Calculated properties

Ca2TiO4 (No. 139)
functional: AFQMC on cohesion (with the RPA's size correction)
cohesive energy by AFQMC: 6.018 eV per atom
share of the cohesive energy that comes from correlation: 36 %

MnAu (P4/mmm)
functional: r²SCAN
formation energy: -0.3 eV/atom

glaserite-type K3Na(SeO4)2
functional: r²SCAN
density: 3.20 g/cm³
energy above competing phases: -6 meV/atom
cohesive energy: 3.78 eV/atom

Ba4BiAsO (I4mm)
functional: HSE
calculated least direct gap: 1.12 eV

cubic antiperovskite K3OBr, (110) slab
functional: r²SCAN
surface energy: 0.3 J/m2

Gd2S3-type Sc2O3
functional: r²SCAN
volume: 10 Å³/atom
measured: Sc2O3 (Ia-3): volume = 11.92 Å³/atom (diffraction)

Ag2MgGeTe4 (No. 121)
functional: r²SCAN
shear modulus: 14 GPa
Young's modulus: 37 GPa

BaGaF5 (P212121)
functional: HSE
calculated least direct gap: 8.54 eV
calculated band gap with spin-orbit coupling: 8.52 eV

Fe3Al2Si4 (Cmcm)
functional: r²SCAN
volume: 12 Å³/atom
measured: volume = 12.81 Å³/atom (293 K, diffraction)

MnFePd6 (No. 123), (001) slab
functional: r²SCAN
surface energy: 1.7 J/m2

La4Mo2O11 (No. 86)
functional: HSE
calculated least direct gap: 2.30 eV

Fe6AlGe (P4/mmm), double counting: fixed, bands: pbesol, kelvin: 600
functional: PBEsol+DMFT at 600 K with a fixed double counting
magnetic ions' share of the states at the poorer edge of the gap by DMFT, taken as 0 if there is no gap or a wide band sets it: 0.00 %

Ba3ZrNb2O9 (No. 194), start: r²SCAN
functional: GW (G₀W₀@r2SCAN)
calculated band gap: 1.4 eV

NaNb6Se8 (No. 121)
functional: r²SCAN
formation energy: -0.6 eV/atom

Cr3Pt (No. 223)
functional: r²SCAN
formation energy: -0.1 eV/atom

Mn6SiB2 (No. 71)
functional: r²SCAN
formation energy: -0.2 eV/atom

Y5Mo2O12 (No. 5)
functional: DFT (HSE06)
band gap of the HSE06 run from which G0W0 starts: 1.41 eV

Fe6Ge5 (C2/m)
functional: r²SCAN
density: 8.00 g/cm³
energy above competing phases: 103 meV/atom
cohesive energy: 4.26 eV/atom
states at Fermi level: 0.42 per eV per atom

ZB GaAs
functional: r²SCAN
shear modulus: 48 GPa
Young's modulus: 117 GPa
measured: shear modulus = 48.8 GPa (zincblende, isotropic polycrystal average), Young's modulus = 120.4 GPa (zincblende, isotropic polycrystal average)

Pt7Cu (Fm-3m)
functional: r²SCAN
volume: 15 Å³/atom
measured: volume = 14.77 Å³/atom (diffraction)

TaFePd6 (P4/mmm)
functional: r²SCAN
magnetic moment: 0.0 μB/atom

ZrGe2O6 (No. 162)
functional: AFQMC on cohesion (with the RPA's size correction)
cohesive energy by AFQMC: 5.893 eV per atom
share of the cohesive energy that comes from correlation: 38 %

MnCo2Ga3 (No. 164)
functional: r²SCAN
shear modulus: 51 GPa
Young's modulus: 138 GPa

antiperovskite Sc3InN, (110) slab
functional: r²SCAN
work function: 2.8 eV

Na2MgGeO4 (No. 82)
functional: r²SCAN
formation energy: -2.2 eV/atom

NaV4O8 (Cm)
functional: r2SCAN+U
formation energy: -2.4 eV/atom

MAB phase Mn2AlB2 (No. 65)
functional: r²SCAN
largest atomic moment: 2.39 μB
magnetisation: 0.00 T
size of the spin polarisation at Fermi level: 0.00 %
lead of parallel spins over the best other order: -126 meV per magnetic atom
measured: ordered moment = 0.71 μB (for Mn, at 1.6 K, by neutron diffraction)

Na2Ti4O9 (No. 12), double counting: following, bands: pbesol, kelvin: 600
functional: PBEsol+DMFT at 600 K with no U on the anions
magnetic ions' share of the states at the poorer edge of the gap by DMFT, taken as 0 if there is no gap or a wide band sets it: 0.00 %

epsilon-FeSi
functional: r²SCAN
calculated band gap: 0.0 eV
measured: band gap = 0.04 eV (approximate value, correlation-induced gap)

Cs4Pd(PO4)2 (No. 2)
functional: HSE
formation energy: -2.1 eV/atom

Ba3FeNb2O9 (P-3m1)
functional: r2SCAN+U
volume: 14 Å³/atom

Ta2BeSi (P21/m), (012) surface
functional: r²SCAN
surface energy: 2.7 J/m2